Computed values

Calculations on zinc-blende CdSe with SevenNet-l3i5 (machine-learned potential) yield a bulk modulus B_0 of 45 GPa. When CdSe (wurtzite, P63mc) is measured, the bulk modulus is 53 GPa.

With r2SCAN+D3(BJ), we obtain for Ga₄TeSe₂S (space group P3m1) (remark: doubtful: it includes the strain energy of another functional's geometry) a formation energy per atom of -0.6 eV per atom.

With PET-OMat-S (machine-learned potential), we obtain for MoAs₂ (space group Pa-3) a V/N of 21 Å^3/atom. Experiment gives MoAs2 (C2) a volume of 16.77 Å³/atom (diffraction).

Calculations on cubic Na₃SbSe₄ (-1.2% biaxial strain in the (001) plane) with SevenNet-0 (machine-learned potential) yield an E(ε) − E(0) of 0.788 meV per atom and a mean in-plane stress σ_∥ (positive = tensile) of -0.397 GPa.

Calculations on Pt₂Ni₂GeSi₃ (space group Pm) (+1.6% uniaxial strain along [010], other dimensions held) with DFT-PBE yield an average nearest-neighbour interatomic distance of 2.386 Å, a shortest Si–neighbor distance in the first coordination shell of 2.361 Å and a largest Si–ligand distance in the first coordination shell of 2.882 Å.

Calculations on LiIn3As2Se2 (space group P-4m2) with PET-OMAD-S (machine-learned potential) yield a V/N of 27 Å^3/atom.

With DFT-PBEsol, we obtain for KCsBr₂ (space group P-3m1) (+1.5% biaxial strain in the (0001) plane, other dimensions held) a static relative permittivity of 6.

With rev-vdW-DF2, we obtain for KSbO₂ (space group R-3m) (remark: doubtful: the gap is so narrow that the bands may be inverted) a CBM effective mass of 0.37 m0.

With DFT-PBEsol, we obtain for Ga (space group I-43d) (-1.6% uniaxial strain along [111]) a V/N of 18 Å^3/atom. Experiment gives unstrained Ga (Cmcm) a volume of 18.68 Å³/atom (257 K, diffraction).

With PBE0@PBE, we obtain for trigonal GeSb₄Te₇ (remark: doubtful: the step to a band edge, which was taken from another method's bands, may not hold here) a calculated energy gap of 0.7 eV. In experiments on GeSb4Te7 (amorphous), the optical gap is 0.5 eV (film, optical transmission).

With DFT-PBE, we obtain for VMnAs₂ (space group P-3m1) a density ρ of 6.683 g/cm^3, an average nearest-neighbour interatomic distance of 2.501 Å, a unit-cell parameter a of 3.560 Å, a lattice constant c of 5.789 Å and an average distance from the As site to its 6 nearest neighbors of 2.514 Å.

Calculations on Zr2TiGeO8 (space group Cm) (-3.6% biaxial strain in the (010) plane) with DFT (r2SCAN) yield a calculated lowest direct bandgap of 3.648 eV.

With DFT-PBE, we obtain for AlGaIn₂O₆ (space group P-6m2) (-2.25% biaxial strain in the (0001) plane) a V/N of 11 Å^3/atom.

With rigid-ion Morse (force field), we obtain for brookite TiO₂ (-1.5% biaxial strain in the (100) plane) a lowest optical phonon frequency at Γ (imaginary shown as negative) of 152.6 cm-1.

With HSE06@PBE, we obtain for an isolated sheet of Ge₂SSe an E_vac − E_VBM of 4.9 eV.

Calculations on BaGeSi₃O₉ (space group P-6c2) with MACE-MPA-0 (machine-learned potential) yield a bulk modulus B_0 of 120 GPa.